Q: What does HSE12 give for the (0001) surface of Na₃ScBr₆ [P-31c] (6.5-Å-thick slab)?
A: The ionization potential is 7.49 eV.

Task: estimate the SCAN+rVV10 result for the (110) surface of wolframite NiWO₄ (10.6-Å-thick slab) (remark: not the ground state).
Answer: ionization potential 7.79 eV

Task: estimate the MACE-MPA-0 (machine-learned potential) result for the Al(Zr)⁰ defect in ZrIrCuAl [F-43m] (32-atom supercell, elemental reference states).
Answer: E_f 0.09 eV

Task: estimate the r²SCAN+rVV10 result for a sheet of SnBiSe [P3m1] (1 layer).
Answer: cleavage energy 0.77 J m⁻²

Q: What does SCAN+rVV10 give for the v(Zn)⁰ defect (site 1 of 3) in MgZn₆O₇ [Imm2] (28-atom supercell, elemental reference states) (remark: doubtful: it includes the strain energy of another functional's geometry)?
A: The E_f is 6.18 eV.

Q: What does SevenNet-l3i5 (machine-learned potential) give for the (11-20) surface of LaMnSbO₆ [P312] (5.1-Å-thick slab)?
A: The surface energy per unit area is 0.93 J m⁻².

Task: estimate the r²SCAN result for CoCu [Pmma].
Answer: a-axis lattice constant 4.115 Å, cell parameter along the b axis 2.436 Å, cell length c 4.489 Å, mass density 9.037 g/cm^3, average nearest-neighbor distance 2.413 Å and average distance from Co to its 12 nearest neighbors 2.518 Å

Task: estimate the PET-OMat-S (machine-learned potential) result for Co2PtNi [I4/mmm].
Answer: ΔEf -0.07 eV atom⁻¹

Q: What does HSE06 give for the B(C) defect (site 5 of 6) in Ta₂TiSi₃C₆ [P3m1] (1/18 substitution) (remark: doubtful: the cell isn't fully relaxed)?
A: The density of states within about 0.4 eV of the Fermi energy is 0.217 states/eV per atom.

Q: What does r²SCAN give for the (110) surface of Nb₃Ru₄Al [P4/mmm] (8.7-Å-thick slab)?
A: The work function is 4.46 eV.

Task: estimate the r²SCAN result for the v(O)⁰ defect (site 3 of 3) in Ba₃Sc₂O₇ [I4/mmm] (supercell size: 24 atoms).
Answer: mean outward displacement of first-shell atoms from the defect site 0.151 Å and largest displacement of a host atom 0.387 Å

Q: What does r²SCAN+SOC give for TaCu₂Al [P4mm]?
A: The calculated bandgap energy is 0.00 eV.

Q: What does r²SCAN give for Fe3Si4 [C2/m]?
A: The density of states within about 0.2 eV of the Fermi energy is 0.441 states/eV per atom, the spin polarisation near the Fermi level is -21.02 % and the largest atomic spin magnetic moment is 1.948 μ_B.

Task: estimate the r²SCAN result for the (11-20) surface of PtCuAl [P-3m1] (6.4-Å-thick slab).
Answer: average nearest-neighbor distance 2.529 Å, film thickness measured between the outermost atomic centers 4.365 Å and minimum interatomic distance 2.448 Å

Task: estimate the optPBE-vdW result for Sr₄FeCo₃N₈ [Cm].
Answer: average volume per atom 14.2 Å³ per atom

Q: What does PET-OMat-S (machine-learned potential) give for the Sr(Ba) defect in BaTaSe₃ [P6₃/mmc] (1/6 substitution)?
A: The substitutional energy is 0.42 eV.

Q: What does GW (G0W0@r²SCAN) give for the Sc(In) defect in tetragonal Rb₂KInF₆ (1/4 substitution)?
A: The calculated largest energy gap near the Fermi level is 9.495 eV and the calculated energy gap between occupied and unoccupied states is 9.495 eV.

Task: estimate the HSE06 result for the (110) surface of tetragonal GeP (10.0-Å-thick slab).
Answer: work function 4.35 eV

Q: What does PBEsol give for the Lu(Pt) defect (site 1 of 3) in PtS [P4₂/m] (1/16 substitution)?
A: The substitutional energy is -2.51 eV.

Task: estimate the PBE0 result for Ag₃PS₄ [Pmn2₁].
Answer: calculated largest energy gap near the Fermi level 2.909 eV and calculated energy gap between occupied and unoccupied states 2.909 eV
In the lab, it shows a band gap of 2.43 eV (powder, diffuse reflectance).

Q: What does MACE-MPA-0 (machine-learned potential) give for La₃CSb [Pm-3m]?
A: The polycrystalline longitudinal elastic wave velocity vl is 3.630 km s⁻¹, the transverse wave speed cT in a polycrystalline solid is 1.904 km s⁻¹ and the Debye characteristic temperature from elastic data is 211.4 K.

Task: estimate the r²SCAN result for the Al(Mg) defect (site 1 of 5) in Mg₅Zn₃O₈ [P3m1] (1/15 substitution).
Answer: a-axis lattice constant 3.450 Å, cell length c 17.29 Å, mean distance between the dopant and its 5 nearest neighbours 1.894 Å and change in average atomic volume 0.376 %

Q: What does HSE06 give for the (10-10) surface of Y₄Zn₃Al [R-3m] (5.8-Å-thick slab) (remark: doubtful: it includes the strain energy of another functional's geometry)?
A: The surface energy per unit area is 1.29 J m⁻².

Q: What does MS-PBEl give for SrMg5 [P4/mmm]?
A: The density of states within about 0.4 eV of the Fermi energy is 0.491 states/eV per atom.

Task: estimate the HSE06 result for the As(O) defect (site 1 of 6) in Zn₂BiVO₆ [P-1] (1/24 substitution).
Answer: calculated largest energy gap near the Fermi level 1.350 eV, calculated energy gap between occupied and unoccupied states 1.350 eV, net spin magnetisation per cell 1 μ_B and largest atomic spin magnetic moment 0.367 μ_B
In the lab, undoped Zn2BiVO6 (P-1) shows a band gap of 2.4 eV (powder, diffuse reflectance).

Q: What does PBEsol give for the (100) surface of TaPtNiCu [I-4m2] (3.8-Å-thick slab)?
A: The surface energy per unit area is 2.56 J m⁻².

Task: estimate the r²SCAN result for Ca₃Rh [Pnma].
Answer: ΔEf -0.31 eV atom⁻¹

Q: What does r²SCAN+SOC give for the (110) surface of Ir₃Rh₂ [I4/mmm] (3.8-Å-thick slab)?
A: The work function is 5.47 eV.

Q: What does LDA give for the La(Sr) defect in SrPt₃P [C2/m] (1/6 substitution) (remark: doubtful: the cells may differ in a second way, such as a distortion that only some of them made, so their differences needn't come from the stated change)?
A: The density of states within about 0.4 eV of the Fermi energy is 0.399 states/eV per atom.

Task: estimate the vdW-DF result for Ca₃HfTi₂Ir₃Ga₃ [Imm2] (remark: doubtful).
Answer: conduction-band effective mass 1.02 mₑ

Task: estimate the LDA result for the As(Sb) defect in ZrPd₂Sb [P6₃/mmc] (1/8 substitution) (remark: doubtful: it includes the strain energy of another functional's geometry).
Answer: substitutional energy 0.22 eV

Task: estimate the PBEsol result for the P(O) defect (3-fold site) in a sheet of PdSeO₃ (1/18 substitution) (remark: doubtful).
Answer: electron affinity χ 4.37 eV